DFT results

Crystal, Space group, System, Theory, Result, measured
Pb2WTeO8, "I-4, No. 82", in the unit cell of Ba2WTeO8, HSE06@PBE, calculated direct band gap 4.193 eV, -
HfNbSeSTe2, -, "isolated sheet, uniaxial strain of +4.8% in the sheet plane, transverse to the shortest primitive vector", MACE-MPA-0 (machine-learned potential), energy relative to the unstrained structure 12.74 meV per atom; 2D uniaxial stress σ (positive in tension) 2.113 N/m, -
In2TeO, Ima2, -, r²SCAN, mean atomic volume 30.1 A^3/atom, -
KCoO2, "Cmme, No. 67", (110) plane strained biaxially by +2%, LDA+U, net magnetization 0.00 μ_B/atom, -
ordered In0.25Al0.75N, "P3m1, No. 156", -, HSE06@PBE, calculated direct band gap 2.334 eV, -
SnHgSeTe, "Pmm2, No. 25", under uniaxial strain of +3% in the [010] direction, PBE+SOC, mean atomic volume 30.2 A^3/atom, -
Cu3PS4, "Pmn2_1, No. 31", -, r²SCAN, mean atomic volume 17.1 A^3/atom, volume = 17.52 Å³/atom (diffraction)
WRe3B8, Imm2, -, GGA-PBEsol, formation energy -0.44 eV per atom, -